Simulation summary

r2SCAN+U run on LuWO4 in #2 finished: incompressibility = 167 GPa
r2SCAN+rVV10 run on CuBeGaSe3 in Cc, (33-1) surface finished: surface energy σ = 0.63 J/m^2
PBEsol run on BaN2 (111) in #15 finished: surface energy σ = 0.43 J/m^2
the RPA on a reaction (on r2SCAN's orbitals, with some energies from r2SCAN+rVV10) run on sulvanite Cu3NbTe4 in P-43m, reaction: uptake_Te (remark: with the correction of another form of a product) finished: energy given off on taking up solid Te by the RPA = 0.00 eV per Te atom
r2SCAN+rVV10 run on BiPd2Te3 (10-11) in #164 finished: surface energy σ = 0.62 J/m^2
AMSET (on r2SCAN's bands) run on Ag3AsS4 in #31 finished: electron drift mobility in the PV cell = 171.0 cm2/V·s, hole mobility in the cell = 7.3 cm2/V·s
r2SCAN run on FeO in #2 finished: V/N = 9.6 Å3/atom [experiment: FeO (R-3m): volume = 10.07 Å³/atom (8 K, diffraction)]
r2SCAN run on Hf2Si in #140 finished: formation energy = -0.79 eV per atom [experiment: formation enthalpy = -188.3 kJ/mol]
r2SCAN run on V3Ru4Si (12-38) in #166 finished: work function φ = 4.21 eV
r2SCAN run on Y5Ge3 in #193 finished: incompressibility = 74 GPa
PBEsol+DMFT at 600 K with a fixed double counting run on Fe3Co2 in R-3m finished: smaller of the magnetic-ion shares of the valence and conduction band edge states in DMFT, taken as 0 when no gap exists or a wide band sets it = 0.00 %, average long-lived magnetic moment of the Fe atoms from DMFT = 2.17 μB
r2SCAN run on NiAs-type NiTe in #194 finished: formation energy = -0.15 eV per atom [experiment: formation enthalpy = -8.52 kcal/mol, or -0.185 eV/atom (NiAs type, 298 K)]
r2SCAN run on LiRh in #187 (remark: the magnetic order is undecided) finished: magnetization M = 0.00 μB per atom
r2SCAN+U run on V2OF5 in #1 finished: formation energy = -3.04 eV per atom
r2SCAN+rVV10 run on kagome Fe3Sn2 (02-21) in #166 (remark: perhaps lowered by a distortion) finished: surface energy σ = 1.41 J/m^2
r2SCAN+D4 run on C2Te2F6 (101) in #14 finished: surface energy σ = 0.09 J/m^2
r2SCAN run on Ga4SbAs3 in P-43m, (110) surface finished: surface energy σ = 0.64 J/m^2
r2SCAN run on Sr2Al3Si in Pmm2 finished: magnetization M = 0.00 μB per atom
r2SCAN run on MgCoZn in #74 finished: formation energy = -0.09 eV per atom
r2SCAN run on CrN2 in #194 finished: theoretical density = 5.69 g/cm³, energy relative to the most stable decomposition products = 240 meV per atom, cohesion energy = 4.69 eV per atom
r2SCAN+U run on TiV2O6 in P42/mnm finished: calculated minimum direct band gap = 0.78 eV
r2SCAN run on BaCaTe4 in I422 finished: magnetization M = 0.00 μB per atom
HSE06 run on ordered CuGaTe1.5S0.5 in #5 finished: K_HSE06 = 56.7 GPa, G_HSE06 = 29 GPa, Young's modulus E from the HSE06 hybrid functional = 74 GPa
r2SCAN+rVV10 run on InAsSe in #62 finished: theoretical density = 5.56 g/cm³, energy relative to the most stable decomposition products = 41 meV per atom, cohesion energy = 3.22 eV per atom
r2SCAN run on AgGaGeS4 in #1 finished: theoretical density = 3.90 g/cm³, energy relative to the most stable decomposition products = 14 meV per atom, cohesion energy = 3.58 eV per atom [experiment: AgGaGeS4 (Fdd2): density = 3.97 g/cm³ (X-ray density, X-ray diffraction)]
r2SCAN run on Ti3O in #163 finished: V/N = 13.5 Å3/atom [experiment: volume = 13.72 Å³/atom (diffraction)]
r2SCAN run on KBa2IO6 in #225 finished: theoretical density = 5.54 g/cm³, energy relative to the most stable decomposition products = 17 meV per atom, cohesion energy = 4.24 eV per atom
r2SCAN run on HoNiGe in Pnma finished: V/N = 17.3 Å3/atom
the RPA on the spins' coupling (on r2SCAN+U's orbitals) run on Ba2FeUO6 in Fm-3m (remark: too small to rank the orders) finished: E_AFM − E_FM (RPA) = 5 meV per magnetic atom
r2SCAN+rVV10 run on K2WSe4 in #62 finished: magnetization M = 0.00 μB per atom
r2SCAN run on Cu2AlBSe4 in #82 finished: formation energy = -0.46 eV per atom
r2SCAN+rVV10 run on Cd4BeTe5 in Imm2 finished: magnetization M = 0.00 μB per atom